Simulation summary

formula, symmetry, case, observed, functional, remark, result
antiperovskite La3AlN, -, "Ge on the Al site (Ge_Al), 1 of 8 replaced", -, MS-PBEl, doubtful: it includes the strain energy of another functional's geometry, substitution energy -0.77 eV
LaSnSe, I4/mmm, -, -, PET-OMAD-S (machine-learned potential), -, elastic constant C44 19.07 GPa; Poisson's ratio (Hill average) 0.281; longitudinal speed of sound in a polycrystal 3.667 km/s; transverse speed of sound in a polycrystal 2.023 km/s; elastic Debye temperature 221.8 K
Sr2SnO4, Cmce, "Ta on the Sn site (Ta_Sn), 1 of 4 replaced", "undoped Sr2SnO4 (Cmce): optical gap = 4.6 eV (roughly, at an unstated temperature, by optical absorption)", HSE, -, calculated widest gap near the Fermi level 4.390 eV; calculated gap between filled and empty levels 0.000 eV
Y5SnS4, I4/m, -, -, mBEEF, -, density of states within about 0.4 eV of the Fermi level 0.387 states/eV per atom
hR24-WB3, R-3m, "C substituting for B, 1 in 24", -, LDA, doubtful: it includes the strain energy of another functional's geometry, substitution energy 1.43 eV
Zr6RuTe2, P31m, "neutral Te self-interstitial (Te_i), cell size N_atoms = 27", -, r²SCAN, -, largest shift of a host atom 2.628 Å
FeB, Cmcm, -, "FeB (Pnma): ordered moment = 1.1 μB (for Fe, 4 K, magnetisation)", v2-sregTM, -, density of states within about 0.4 eV of the Fermi level 0.681 states/eV per atom; spin polarisation near the Fermi level -44.23 %; largest spin moment on one atom 1.386 μB
Ta5Mo4Co, -, "(110)-oriented slab, thickness of about 9 Å, with substitution of the outermost Co by Pt", -, r²SCAN, -, work function 4.77 eV
Cs2TeCl4Br2, I4/mmm, -, -, PET-OMat-S (machine-learned potential), -, volume 37.2 Å³ per atom
Ag4Cu4PO5, C2, two solute atoms far from each other, -, AM05, -, density of states within about 0.4 eV of the Fermi level 0.298 states/eV per atom
Cs2CuMnCl6, I4/mmm, -, -, r²SCAN, -, lattice constant a 7.211 Å; lattice constant c 9.935 Å
Ti2VO6, C222, "In on the vanadium site (In_V), 1 of 4 replaced", -, r²SCAN, -, substitution energy 2.49 eV
Mn2CoAl, F-43m, "In substituting for Al, 1 in 8", -, r²SCAN, -, net spin moment of the cell 64 μB; largest spin moment on one atom 3.664 μB
B-V2O5, C2/c, "Rh substituting for V, 12.5% Rh", undoped V2O5 (Pmmn): band gap = 2.3 eV, HSE, doubtful, calculated widest gap near the Fermi level 1.190 eV
Sc6SiSe3S2, C2/m, "(010) surface, 16.8 Å film", -, HSE, doubtful: it includes the strain energy of another functional's geometry, surface energy 0.96 J/m²
cotunnite HfO2, Pnma, "Ti on the Hf site (Ti_Hf), 1 of 16 replaced", -, MACE-MPA-0 (machine-learned potential), -, substitution energy 2.08 eV
(110) RuPtP surface, F-43m, 11.8 Å thick film, -, r²SCAN, -, surface energy 1.82 J/m²
kotulskite (PdTe), P6_3/mmc, "Zr on the Pd site (Zr_Pd), 1 of 16 replaced", -, r²SCAN, -, lattice constant a 4.204 Å; lattice constant c 5.789 Å; mean distance from the doped site to its 8 nearest neighbours 2.913 Å; change in volume per atom 1.947 %
ZrCuSiP, P4/nmm, "Zn on the Cu site (Zn_Cu), 1 of 8 replaced", -, SevenNet-l3i5 (machine-learned potential), -, substitution energy 0.56 eV
BaHfP2O8, C2/m, -, -, HSE, -, calculated widest gap near the Fermi level 6.744 eV; calculated gap between filled and empty levels 6.744 eV
Ba2GaSi3, Fmmm, "neutral vacant Ga site (Va_Ga), 24-atom supercell, referenced to the pure elements", -, r²SCAN, -, defect formation energy 0.78 eV
Co3Pt2NiSi3, P3m1, -, -, SevenNet-0 (machine-learned potential), -, energy of formation -0.45 eV per atom
Hf3CoGe2, Pnma, -, -, LDA, -, density of states within about 0.4 eV of the Fermi level 0.660 states/eV per atom
Sr2Ir4InGe3, P-4m2, -, -, r²SCAN, -, density of states within about 0.4 eV of the Fermi level 0.417 states/eV per atom